- KBaLaI6 (P-31c): r2SCAN ΔE_f -1.8 eV per atom
- tetragonal GdBiHfO2 (I4mm): r2SCAN ΔE_f -2.6 eV per atom
- trigonal Mg(BH4)2 (P-3m1): r2SCAN+rVV10 theoretical smallest valence-to-conduction band separation at the same k-point 5.36 eV
- Tl2Hg3S4 (C2/c): r2SCAN+rVV10 volume 25 Å³/atom; vs experimental value: volume = 25.07 Å³/atom (293 K, diffraction)
- cubic SbBO3 (P2_13): r2SCAN ΔE_f -2.0 eV per atom
- Ru2NbIn (Fm-3m): r2SCAN net magnetization 0.0 μB per atom
- orthorhombic TaRhGe (Pnma): PBE ρ 12.69 g/cm^3, energy above the convex hull of competing phases -73 meV atom⁻¹, cohesive energy E_c 6.41 eV per atom, D(E_F) 0.20 per eV per atom
- Cs2Al2Sb2O7 (P-3m1): r2SCAN volume 19 Å³/atom
- perovskite KTaO3: derived from G0W0 with the Bethe-Salpeter equation (from r2SCAN) theoretical absolute difference between the optical band gap and 5.2 eV 1.56 eV
- monoclinic BaMg(CO3)2 (P2_1/m): r2SCAN ρ 3.92 g/cm^3, cohesive energy E_c 5.90 eV per atom; vs experimental value: BaMg(CO3)2 (norsethite): density = 3.838 g/cm³ (298 K, X-ray cell volume)
- orthorhombic MnO (Pmmn): r2SCAN+U theoretical smallest valence-to-conduction band separation at the same k-point 2.49 eV
- tetragonal Sc3Hf8Cu8 (I4/mmm): r2SCAN ρ 10.24 g/cm^3, energy above the convex hull of competing phases 23 meV atom⁻¹, cohesive energy E_c 5.12 eV per atom, D(E_F) 0.82 per eV per atom